When 14H-carborundum (-0.75% biaxial strain parallel to (10-10)) is calculated with PET-OMat-S (machine-learned potential), the V/N is 10.4 Å^3/atom. Measurements on unstrained SiC (P3m1) find a volume of 10.35 Å³/atom (diffraction). When Zn2SSe (P3m1) (+1% biaxial strain in the (11-20) plane) is calculated with GGA-PBEsol, the V/N is 21.0 Å^3/atom. When orthorhombic ZnGeN2 (Pna21) is calculated with PET-MAD-S 1.6 (machine-learned potential), the V/N is 11.3 Å^3/atom. In the lab, it shows a volume of 11.40 Å³/atom (diffraction). When Sr2FeOsO6 (Fm-3m) (+3% biaxial strain in the (111) plane) is calculated with GGA-PBE, the V/N is 13.0 Å^3/atom.